Calculated properties

Task: estimate the r²SCAN+rVV10 result for IrO(NO3)2 in Cmcm (remark: the magnetic order is undecided).
Answer: site magnetic moment (max.) 0.05 Bohr magnetons, μ_0M_s 0.01 T and spin polarization ratio at the Fermi energy (absolute value) 66 %

Task: estimate the r²SCAN+U result for Ti2O3 in C2.
Answer: volume 10.8 A^3/atom
When Ti2O3 (R-3c) is measured, the volume is 10.44 Å³/atom (diffraction).

Task: estimate the r2SCAN result for ordered V3In0.5Ga0.5(201) surface in Pm-3.
Answer: surface energy σ 2.10 J m⁻²

Task: estimate the HSE06 result for Li13Mn4(PO4)3P4 in I-42m.
Answer: volume 12.3 A^3/atom